Computed values

Formula; Symmetry; Case; Functional; Remark; Highest optical phonon frequency at Γ [cm-1]; experimental value
rock-salt ZrN; Fm-3m; -; DFT-PBEsol; without LO-TO splitting; 501; -
Ga₃AlAs₄; No. 215; constrained to the AlIn₃As₄ lattice; DFT-PBEsol; "doubtful; without LO-TO splitting"; 278; -
ZnHgTe₂; No. 115; (110)-plane biaxial strain: +1.5%; PET-OMat-S (machine-learned potential); without LO-TO splitting; 156; -
TiVC₂; No. 123; -; DFT-PBE; without LO-TO splitting; 669; -
CsCl-type AlRu; -; -1.6% strain applied along the [001] axis; DFT-PBEsol; without LO-TO splitting; 328; -
Au₈Ca₃; No. 229; -; MACE-MPA-0 (machine-learned potential); without LO-TO splitting; 160; -
Sn₂CaCdCu₄S₈; No. 111; -; PET-OMat-S (machine-learned potential); without LO-TO splitting; 340; -
ZnHgS₂; No. 156; -1.5% strain applied along the [112̄0] axis; DFT-PBEsol; without LO-TO splitting; 327; -
SnS; -; two-dimensional (2D) nanosheet; DFT-PBE; without LO-TO splitting; 291; -
Mn3Co3Al2; P-4m2; -; PET-OMat-S (machine-learned potential); without LO-TO splitting; 362; -
CaF2-type NiSi₂; -; -1% strain applied along the [110] axis; GFN1-xTB (tight binding); without LO-TO splitting; 211; -
AlTi₂C MAX phase; -; 9 GPa; DFT-PBE; without LO-TO splitting; 676; -
B2 ZnAu; -; 8 GPa; DFT-PBEsol; without LO-TO splitting; 167; -
ScInN2; R-3m; +2% biaxial strain in the (0001) plane; MACE-MPA-0 (machine-learned potential); without LO-TO splitting; 534; -
GeSi₃; No. 10; -; DFT (LDA); without LO-TO splitting; 497; Si0.75Ge0.25 (diamond-type random alloy, Fd-3m): highest zone-centre phonon 502 cm⁻¹ (film, 300 K, Raman scattering)
zircon-type ScPO₄; -; +1.5% uniaxial deformation along [110], cell otherwise fixed; DFT-PBEsol; without LO-TO splitting; 1043; -
In2Ga2SSe3; P3m1; +1% biaxial strain in the (0001) plane; PBE+D3(BJ); without LO-TO splitting; 282; -
tetragonal HfO₂; -; (001)-plane biaxial strain: +1%; PET-OMat-S (machine-learned potential); without LO-TO splitting; 637; unstrained HfO2 (P21/c): highest zone-centre phonon 773 cm⁻¹ (Raman scattering)
Li2SnN2; P-3m1; -; SevenNet-l3i5+D3(BJ) (machine-learned potential); without LO-TO splitting; 557; -
hcp Hf; No. 194; -; PET-OMAD-S (machine-learned potential); without LO-TO splitting; 115; -
B2 CsI; -; -; AM05; without LO-TO splitting; 47; highest zone-centre phonon 63.7 cm⁻¹ (give or take 1.7)
rock-salt YSb; Fm-3m; -; DFT-PBE; without LO-TO splitting; 159; -
NiAs-type CrSb; -; 10 GPa; DFT-PBEsol; without LO-TO splitting; 305; -
SnAl₂SrO₆; No. 155; -; MACE-MPA-0 (machine-learned potential); without LO-TO splitting; 752; -
Al₂Ir; No. 225; -; DFT (LDA); without LO-TO splitting; 330; -
CuCo; No. 187; -; SevenNet-l3i5 (machine-learned potential); without LO-TO splitting; 294; -
InGaAs2; P3m1; +1.6% biaxial strain in the (0001) plane; DFT-r2SCAN; without LO-TO splitting; 256; -
MoHfCN; No. 156; -; PET-OMAD-S (machine-learned potential); without LO-TO splitting; 706; -
Hg₅S₄Te; No. 119; -; Stillinger-Weber (force field); without LO-TO splitting; 345; -
TiPt₆Si₂; No. 174; -; PET-OMat-S (machine-learned potential); without LO-TO splitting; 328; -
CaTiO3; P4mm; on the lattice of PbTiO3; DFT-PBE; without LO-TO splitting; 744; -
CsCl-type RuSc; -; -3.6% strain applied along the [001] axis; WC; without LO-TO splitting; 224; -